First-principles data

Task: estimate the GLLB-SC result for cubic perovskite CaSnO3 [Pm-3m] (at 1.5 GPa).
Answer: electron effective mass 0.28 m_0

Task: estimate the GGA-PBE result for monoclinic Y₆ScInN₈ [C2/m].
Answer: electron effective mass 0.27 m_0

Q: What does GGA-PBE give for orthorhombic Al₄P₂AsSb [Pmm2]?
A: The electron effective mass is 0.28 m_0.

Q: What does WC give for a two-dimensional structure of GeSe (biaxially strained in plane by +0.75%)?
A: The electron effective mass is 0.21 m_0.

Q: What does GGA-PBEsol give for BeZn3S4 [P3m1]?
A: The electron effective mass is 0.21 m_0.

Task: estimate the GGA-PBE result for orthorhombic CdZn₃O₄ [Amm2] (remark: doubtful: the gap is so narrow that the bands may be inverted).
Answer: electron effective mass 0.06 m_0

Q: What does GLLB-SC give for vacancy-ordered double perovskite Cs₂PtCl₆ ((001) in-plane biaxial strain of +1.5%, no out-of-plane cell relaxation) (remark: doubtful)?
A: The electron effective mass is 1.06 m_0.

Q: What does r²SCAN give for cubic Ge₃N₄ [I4̄3d] (under 15 GPa pressure)?
A: The electron effective mass is 0.25 m_0.

Q: What does rev-vdW-DF2 give for triclinic Ga₂Ge₄O₁₁ [P1̄] (fixed In₂Ge₄O₁₁ cell)?
A: The electron effective mass is 0.34 m_0.

Q: What does GGA-PBEsol give for rhombohedral MnHfO₃ [R3̄] (remark: doubtful)?
A: The electron effective mass is 0.88 m_0.

Q: What does GGA-PBEsol give for tetragonal Bi₂O₂Se [I4/mmm] (under 1.5 GPa pressure)?
A: The electron effective mass is 0.16 m_0.
Measurements on Bi2O2Se (I4/mmm) at ambient pressure find an electron mass of 0.13 m_e (in the basal plane, Shubnikov-de Haas oscillations).

Task: estimate the r²SCAN result for rhombohedral SnSi₆C₇ [R3m] (ε_biax = +3% in the (0001) plane).
Answer: electron effective mass 0.39 m_0

Q: What does PBEsol+D3(BJ) give for MgCdHgSe3 [P3m1] (+0.8% biaxial strain in the (11-20) plane)?
A: The electron effective mass is 0.05 m_0.

Q: What does GGA-PBEsol give for monoclinic La₈N₄O₃Se₃ [Pm]?
A: The electron effective mass is 0.85 m_0.

Task: estimate the r²SCAN result for orthorhombic BaSrTiPbO₆ [Pmm2] (ε_biax = +2.4% in the (001) plane).
Answer: electron effective mass 0.44 m_0

Task: estimate the PBE+D3(BJ) result for trigonal InGa₃S₄ [P3m1] (fixed InGa₃Se₄ cell).
Answer: electron effective mass 0.17 m_0

Q: What does DFT-LDA give for WO3 [P4/nmm] (-3% biaxial strain in the (001) plane) (remark: doubtful)?
A: The electron effective mass is 0.24 m_0.
When unstrained WO3 (P21/c) is measured, the electron mass is 0.9 m_e (298 K, approximate value).

Task: estimate the GGA-PBE result for tetragonal In₂GaAl₃P₆ [P4̄m2] (ε_biax = -2% in the (110) plane) (remark: doubtful).
Answer: electron effective mass 0.35 m_0

Task: estimate the GGA-PBEsol result for tetragonal Hf₄Ti₂SiGeO₁₆ [P4̄m2].
Answer: electron effective mass 1.73 m_0

Q: What does PBE+D3 give for monoclinic SnSiS₄ [P2] (remark: doubtful)?
A: The electron effective mass is 1.63 m_0.

Task: estimate the GGA-PBE result for ZnSiCl6 [P-3].
Answer: electron effective mass 1.73 m_0

Task: estimate the GGA-PBE result for rutile (TiO₂) (remark: doubtful).
Answer: electron effective mass 0.87 m_0
When TiO2 (anatase, I41/amd) is measured, the electron mass is 1 m_e (approximate).

Q: What does GGA-PBE give for GaAl2PAs2 [P3m1] (-0.75% uniaxial strain along [0001])?
A: The electron effective mass is 0.09 m_0.

Q: What does DFT-LDA give for WMoTe4 [P-6m2]?
A: The electron effective mass is 0.45 m_0.

Q: What does r²SCAN give for orthorhombic Rb₂SnBr₃I₃ [Fmm2]?
A: The electron effective mass is 0.33 m_0.

Q: What does optB88-vdW give for monoclinic In₂GaAl₂P₅ [Cm] (remark: doubtful)?
A: The electron effective mass is 0.35 m_0.

Q: What does GGA-PBE give for rhombohedral NaAsSSe [R3m]?
A: The electron effective mass is 0.18 m_0.

Q: What does SCAN give for hexagonal TiSiC₂ [P6₃mc] (ε_biax = -0.8% in the (112̄0) plane)?
A: The electron effective mass is 0.67 m_0.

Task: estimate the r²SCAN result for orthorhombic HfTi₃O₈ [Immm] (remark: doubtful).
Answer: electron effective mass 1.10 m_0

Task: estimate the r²SCAN result for monoclinic CaZrO₃ [Cm] (ε_biax = -1.6% in the (010) plane).
Answer: electron effective mass 1.28 m_0

Q: What does GGA-PBE give for SiWO5 [I4mm] (remark: doubtful)?
A: The electron effective mass is 1.11 m_0.

Q: What does DFT-LDA give for trigonal YAl₅N₆ [P3m1] (ε_biax = +4.5% in the (112̄0) plane)?
A: The electron effective mass is 0.32 m_0.